Calculated properties

| formula | space group | case | method | average volume per atom [Å3/atom] | observed |
|---|---|---|---|---|---|
| Re3Sn | Pm-3n | - | GGA-PBEsol | 15.8 | - |
| rhombohedral VB2 | R-3m | +1.6% uniaxial strain along [0001] | GGA-PBEsol | 8.3 | unstrained VB2 (P6/mmm): volume 7.82 Å³/atom (diffraction) |
| rhombohedral Sc2SiTe | R3m | - | PET-MAD-S 1.6 (machine-learned potential) | 23.1 | - |
| SC16 GaAs | - | +2% uniaxial strain along [001] | SevenNet-l3i5 (machine-learned potential) | 22.1 | unstrained GaAs (F-43m): volume 22.59 Å³/atom (diffraction) |
| LaLuS2 | P4/mmm | - | SOGGA11 | 22.0 | - |
| orthorhombic Al2In2PAsSb2 | Fmm2 | -1% uniaxial strain along [100] | GGA-PBEsol | 27.5 | - |
| trigonal Ti6O | P-31m | -2% biaxial strain in the (11-20) plane | GGA-PBEsol | 14.5 | unstrained Ti6O (P-31m): volume 15.43 Å³/atom (diffraction) |
| Ir3Pt | P4/mmm | - | BEEF-vdW | 15.0 | - |
| tetragonal Ta4AlSi | I422 | - | r2SCAN meta-GGA | 16.5 | - |
| orthorhombic F | Fmmm | - | DFT-LDA | 11.5 | - |
| tetragonal WRu2Ni | P4/mmm | -2% uniaxial strain along [001] | GGA-PBEsol | 13.1 | - |
| Rb2PdBr4 | I4/mmm | - | r2SCAN meta-GGA | 37.8 | - |